Formula  Space group  System  Theory  Atomic volume [Å³/atom]  measured
Zr3Ti3WN7  No. 8  -  MACE-MPA-0 (machine-learned potential)  10.9  -
CsAuSe  No. 63  uniaxial [100] strain of +3.6%  r2SCAN+D3(BJ)  36.7  unstrained CsAuSe (Cmcm): volume = 35.34 Å³/atom (diffraction)
MgCdSn2O6  No. 146  -  SevenNet-l3i5 (machine-learned potential)  12.6  -
rock-salt ZnO  Fm-3m  +1% uniaxial strain along [110]  PBEsol+D3  9.4  unstrained ZnO (P63mc): volume = 11.90 Å³/atom (298 K, diffraction)